BeAg2SnSe4 (I-42m), -1% biaxial strain in the (001) plane by DFT-PBEsol → electronic density of states near the Fermi level (within about 0.2 eV) 0.093 states/eV per atom, strain energy 0.911 meV atom⁻¹, mean in-plane normal stress in the tension-positive convention -0.617 GPa
perovskite SrBiO3 by PET-OMAD-S (machine-learned potential) → volume 15.3 Å3/atom [expt.: volume 15.38 Å³/atom (diffraction)]